Calculated properties

formula & symmetry & system & method & remark & result & experiment \\
\hline
Cs2NaVI6 & P-3m1 & - & MS0 & doubtful: it includes the strain energy of another functional's geometry & ΔH_f -1.3 eV per atom & - \\
Ta2NbMo6 & C2/m & - & PBEsol & - & mean density of states in a window of roughly ±0.2 eV centred on E_F 0.488 states/eV per atom & - \\
B11 TiAu & P4/nmm & - & r2SCAN & - & a-axis length 3.328 Å; unit-cell parameter c 6.090 Å; ρ 12.06 g/cm3; mean nearest-neighbor separation 2.721 Å & a = 3.335, c = 6.028 Å \\
uranium dibismuthide & P4/nmm & - & PBEsol & not the ground state & ρ 12.74 g/cm3; mean nearest-neighbor separation 3.159 Å; a-axis length 4.411 Å; unit-cell parameter c 8.791 Å; avg. 1NN shell distance (Bi site) 3.208 Å & density = 12.38 g/cm³ (tetragonal), a = 4.445, c = 8.908 Å (X-ray powder diffraction) \\
Cs2KVBr6 & Fm-3m & - & MACE-MPA-0 (machine-learned potential) & - & mean atomic volume 38 Å^3/atom & - \\
Zr4Se3S & C2 & - & revTPSS & - & calculated band gap 0.0 eV & - \\
Fe4PtMn3 & C2/m & on the lattice of Fe4PtPd3 & PBEsol & - & mean nearest-neighbor separation 2.596 Å; average distance from the Mn site to its 12 nearest neighbors 2.650 Å & - \\
In2Al5As4P3 & R3m & at 0.5 GPa & r2SCAN & - & effective mass of electrons 0.35 m_0 & - \\